Calculated properties

Within optB86b-vdW, B1 FLi is found to have an effective isotropic shear modulus μ of 53.2 GPa, a polycrystalline Young's modulus E of 128 GPa, an orientation-averaged Poisson's ratio of 0.198, a stiffness matrix element C11 of 126 GPa, a stiffness matrix element C12 of 42.6 GPa and a stiffness matrix element C13 of 42.6 GPa. When it is measured, the shear modulus is 51.5 GPa (isotropic-solid value), the Young's modulus is 113 GPa (polycrystal, 298 K), the Poisson's ratio is 0.225, the C11 is 113.97 GPa (NaCl type, single crystal, 298 K, adiabatic) and the C12 is 47.6 GPa (295 K).
Within PBE0, chalcopyrite AgGaTe$_{2}$ is found to have a unit-cell parameter a of 6.375 Å and a unit cell dimension c of 12.128 Å. Measurements on it find a = 6.29, c = 11.95 Å (chalcopyrite, 298 K).
Ruddlesden-Popper O$_{4}$Sr$_{2}$Ti was studied in optB88-vdW, where its unit-cell parameter a equals 3.898 Å and its unit cell dimension c equals 12.623 Å. Experiment gives it a = 3.886, c = 12.597 Å (K2NiF4 type).
Within r²SCAN0, orthorhombic I is found to have a calculated electronic band gap of 2.89 eV. Experimentally, it has a band gap of 1.3 eV.